Computed values

When BiF4 (P1, no. 1) is calculated with r2SCAN+D3(BJ), the crystal density is 6.616 g/cc, the average nearest-neighbour interatomic distance is 2.056 angstrom, the unit cell dimension a is 4.577 angstrom, the b-axis length is 4.578 angstrom, the lattice constant c is 7.126 angstrom and the mean first-shell distance ⟨R⟩ for the Bi site is 2.080 angstrom.

We ran DFT (r2SCAN) on Ag3PSe4 (Pmn21) (+3% biaxial strain in the (001) plane) and found that its strain energy is 10.15 meV/atom and its mean in-plane normal stress in the tension-positive convention is 2.178 GPa.

We ran EAM (force field) on Co2PdFe9 (P4/mmm, no. 123) and found that its softest optical mode frequency at q = 0 (negative if unstable) is 105.3 cm^-1.

When MoNbS4 (Pmma) is calculated with HISS, the computed bandgap energy is 0.00 eV.

When Ti4Pd (I4/mmm, no. 139) is calculated with MACE-MPA-0 (machine-learned potential), the ΔHf is -0.25 eV atom⁻¹.

When In2Ga2N3As (P3m1, no. 156) (uniaxially strained by +1.6% along [0001]) is calculated with DFT (PBEsol), the cell volume per atom is 16.1 Å³/atom.

When ordered Mo3Sn0.5Ge0.5 (P4/mmm, no. 123) is calculated with DFT (r2SCAN), the stiffness matrix element C33 is 274.6 GPa, the stiffness matrix element C44 is 105.1 GPa, the Poisson's ratio (Voigt–Reuss–Hill average) is 0.394, the aggregate compressional wave velocity VP is 5.483 km s⁻¹, the transverse sound velocity vt of the polycrystalline aggregate is 2.294 km s⁻¹ and the Debye temperature derived from elastic moduli is 306.9 K.

We ran HSE06@PBE on KSrCO3F (P-6m2) (-1% biaxial strain in the (0001) plane) and found that its computed Eg^dir is 6.035 eV. Experimentally, unstrained KSrCO3F (P-6m2) has an optical gap of 6.36 eV (single crystal, UV transmission cut-off wavelength).

We ran DFT (PBEsol) on a nanosheet of InSbSiTe4 (in the unit cell of InSbGeTe4) and found that its average nearest-neighbour interatomic distance is 2.901 angstrom, its distance between the outermost atomic planes is 10.31 angstrom and its average Si-site bond length (6 nearest neighbors) is 2.885 angstrom.

When VCuCd2 (P4/mmm, no. 123) (in the unit cell of VCuGa2) is calculated with PET-OMat-S (machine-learned potential), the Poisson's ratio (Voigt–Reuss–Hill average) is 0.375, the aggregate compressional wave velocity VP is 6.195 km s⁻¹, the transverse sound velocity vt of the polycrystalline aggregate is 2.767 km s⁻¹ and the Debye temperature derived from elastic moduli is 388.3 K.

We ran rSCAN on Ba2LaTaO6 (R-3, no. 148) (remark: doubtful) and found that its conduction-band effective mass is 0.86 m0.

When MnNiAl2 (P4/mmm, no. 123) is calculated with DFT (r2SCAN), the net magnetization is 0.70 Bohr magnetons per atom. As measured, Ni0.5Mn0.5Al (alloy, Pm-3m) has a saturation moment per atom of 0.385 μB (4 K, vibrating sample magnetometry).

We ran PBEsol+D3(BJ) on a sheet of BiSbTe3 (+4% uniaxial strain along a shortest lattice vector) and found that its conduction band minimum below the vacuum level is 4.65 eV.

We ran SevenNet-l3i5 (machine-learned potential) on Ga2Si2O7 (C2/m, no. 12) and found that its cell volume per atom is 10.7 Å³/atom.

When KMgAsO4 (I-4) is calculated with DFT (PBEsol), the ΔHf is -1.98 eV atom⁻¹.

When HfTaSTe3 (P3m1, no. 156) is calculated with HSE06+D3(BJ), the cell volume per atom is 24.2 Å³/atom.

When Li2PbGeS3Se (Cmm2, no. 35) (Cm atomic arrangement with 44% mixed pairs) is calculated with DFT (r2SCAN), the conduction-band effective mass is 0.41 m0.

We ran N12-SX on HP1-SiS2 (shear strain of +3.6% between the [010] and [100] directions) and found that its conduction-band effective mass is 0.64 m0.

When Sr2ZrPbO6 (C2/m, no. 12) is calculated with DFT (r2SCAN), the compression modulus is 146 GPa.

We ran EAM (force field) on FePd2PtNi4 (Pmmm, no. 47) and found that its compression modulus is 172 GPa.

We ran DFT (PBEsol) on CoAlGe (Imma, no. 74) and found that its ΔHf is -0.31 eV atom⁻¹.

We ran DFT (r2SCAN) on Pb4SSeTe2 (Imma) (+1.5% shear strain between [010] and [001]) and found that its average nearest-neighbour interatomic distance is 3.097 angstrom, its shortest bond length from S to its first coordination sphere is 3.040 angstrom and its longest S–X distance (X = first-shell neighbor) is 3.050 angstrom.

We ran evGW0@r2SCAN on C2H2N2S2 (Pbca, no. 61) and found that its computed bandgap energy is 5.46 eV.

When YLuIn2Al4 (P4/mmm, no. 123) is calculated with DFT (PBEsol), the ΔHf is -0.40 eV atom⁻¹.